DFT results

Q: What does hybrid DFT (HSE06) give for C2 Mg1 (P4_2/mnm)?
A: The lattice parameter a is 3.928 Å and the cell length c is 4.947 Å.
In experiments on it, a = 3.92, c = 5.02 Å (tetragonal).

Q: What does DFT (r2SCAN) give for Sc substituting for Pt in L12 TiPt3 (Pm-3m) (1 in 24)?
A: The lattice parameter a is 3.934 Å, the average nearest-neighbor distance at the 12-coordinate dopant site is 2.810 Å and the volumetric strain based on volume per atom is 0.971 %.

Q: What does DFT (r2SCAN) give for cadmium incorporated on the indium sublattice in Ga2 In4 La1 Pd1 (P4/mmm) (1/16 substitution)?
A: The lattice parameter a is 4.579 Å, the cell length c is 8.654 Å, the average nearest-neighbor distance at the 9-coordinate dopant site is 2.994 Å and the volumetric strain based on volume per atom is -0.337 %.

Task: estimate the DFT (PBEsol) result for zircon-type EuCrO4.
Answer: lattice parameter a 7.293 Å, cell length c 6.303 Å, density ρ 5.310 g/cc, avg. NN distance rNN 1.788 Å and smallest interatomic separation 1.667 Å
In the lab, it shows a = 7.223, c = 6.33 Å (diffraction).

Task: estimate the hybrid DFT (HSE06) result for nitrogen incorporated on the oxygen sublattice in Na2 O3 S1 (P-3) (1/18 substitution).
Answer: lattice parameter a 5.475 Å, cell length c 6.189 Å, mean nearest-neighbor distance dNN of the dopant site 1.494 Å and volumetric strain based on volume per atom 1.126 %

Q: What does DFT (PBEsol) give for Co3 Mo1 Rh3 Ta1 (P-6m2)?
A: The lattice parameter a is 5.317 Å and the cell length c is 4.187 Å.

Task: estimate the DFT (PBEsol) result for B12 Np1 (Fm-3m).
Answer: lattice parameter a 7.413 Å, density ρ 5.980 g/cc, avg. NN distance rNN 1.775 Å and smallest interatomic separation 1.694 Å

Q: What does DFT (r2SCAN) give for molybdenum incorporated on the copper sublattice in delafossite CuInO2 (R-3m) (1/7 substitution)?
A: The lattice parameter a is 3.302 Å, the cell length c is 17.69 Å, the average nearest-neighbor distance at the 2-coordinate dopant site is 2.086 Å and the volumetric strain based on volume per atom is 1.215 %.

Q: What does DFT (r2SCAN) give for nickel incorporated on the indium sublattice (site 1 of 2) in bixbyite In2O3 (1/16 substitution)?
A: The lattice parameter a is 10.10 Å, the average nearest-neighbor distance at the 6-coordinate dopant site is 2.047 Å and the volumetric strain based on volume per atom is -1.618 %.

Task: estimate the DFT (r2SCAN) result for Hg4S2SeTe (Pmm2).
Answer: lattice parameter a 4.351 Å, unit-cell parameter b 8.701 Å and cell length c 6.152 Å

Task: estimate the DFT (r2SCAN) result for arsenic incorporated on the titanium sublattice in rutile TiO2 (1/16 substitution).
Answer: lattice parameter a 4.585 Å, cell length c 2.953 Å, average nearest-neighbor distance at the 6-coordinate dopant site 1.869 Å and volumetric strain based on volume per atom -0.551 %

Q: What does DFT (r2SCAN) give for Sb substituting for Si in Nb4SiC2 (Cmcm) (1 in 6)?
A: The lattice parameter a is 3.318 Å, the unit-cell parameter b is 10.49 Å, the cell length c is 11.15 Å, the average nearest-neighbor distance at the 6-coordinate dopant site is 2.706 Å and the volumetric strain based on volume per atom is 1.610 %.

Q: What does hybrid DFT (HSE06) give for Rh substituting for Sc in thortveitite-type Sc2Ge2O7 (C2/m) (1 in 6)?
A: The lattice parameter a is 6.510 Å, the unit-cell parameter b is 8.680 Å, the cell length c is 4.900 Å, the average nearest-neighbor distance at the 6-coordinate dopant site is 2.050 Å and the volumetric strain based on volume per atom is -1.279 %.

Task: estimate the DFT (r2SCAN) result for silicon incorporated on the gallium sublattice in Ga2 In1 Zr2 (P4/mbm) (25% Si-doped).
Answer: lattice parameter a 6.954 Å, cell length c 3.954 Å, mean nearest-neighbor distance dNN of the dopant site 2.384 Å and volumetric strain based on volume per atom -1.201 %

Q: What does r2SCAN+D3(BJ) give for antimony incorporated on the selenium sublattice (site 1 of 2) in S4 Se2 Sn3 (P3m1) (1/14 substitution)?
A: The lattice parameter a is 3.715 Å, the cell length c is 18.30 Å, the average nearest-neighbor distance at the 3-coordinate dopant site is 2.888 Å and the volumetric strain based on volume per atom is 0.579 %.

Q: What does hybrid DFT (HSE06) give for phosphorus incorporated on the nitrogen sublattice (site 5 of 8) in Al4 N8 Sc3 Y1 (Cm) (3.12% P-doped)?
A: The lattice parameter a is 9.728 Å, the cell length c is 8.506 Å and the average nearest-neighbor distance at the 6-coordinate dopant site is 2.433 Å.